DFT results

Compound  Space group  System  Method  Remark  Result  measured
VPb2  P6222  -  r²SCAN+rVV10  not the ground state  near-Fermi-level density of states (DOS, window half-width ≈ 0.2 eV) 1.129 states/eV per atom; electron spin polarization in an energy window around E_F 52.28 %; largest local magnetic moment (spin contribution) 3.114 μ_B  -
Cd7Se5Te2  R3m  -  WC  doubtful: the gap is so narrow that the bands may be crossed or inverted  computed E_g^dir 0.051 eV  -
AgCu2GaTe4  I-42m  -1% equibiaxial strain in (001)  AM05  -  near-Fermi-level density of states (DOS, window half-width ≈ 0.2 eV) 0.630 states/eV per atom  -
AgCu6In  P-6m2  -  PET-OMat-S (machine-learned potential)  -  ΔH_f 0.0 eV per atom  -
CdMg2S4Zn  Cm  -  r²SCANh  -  computed E_g^dir 3.276 eV  -
F2NiSSe5  P1  -  rev-vdW-DF2  -  ΔH_f -0.5 eV per atom  -
BeCd3Se4  R3m  -  BEEF-vdW  -  computed E_g^dir 0.785 eV  -
BrF3Sn  Pmmn  -  r²SCANh  -  computed bandgap 3.4 eV  -
CCrGaV  P3m1  P3m1 atomic arrangement with 17% mixed pairs  PBEsol  -  ΔH_f -0.4 eV per atom  -
CuHg2AlTe4  Pmn21  -  PBEsol  doubtful: two programs disagree under PBEsol  k at 589 nm 1.421  -
Co2CuAl4  R-3m  -  PBEsol  -  near-Fermi-level density of states (DOS, window half-width ≈ 0.2 eV) 0.350 states/eV per atom  -
barium zinc tungstate (Ba2ZnWO6)  R-3m  -  PBEsol  -  cell volume per atom 14 Å3/atom  Ba2ZnWO6 (Fm-3m): volume = 13.37 Å³/atom (diffraction)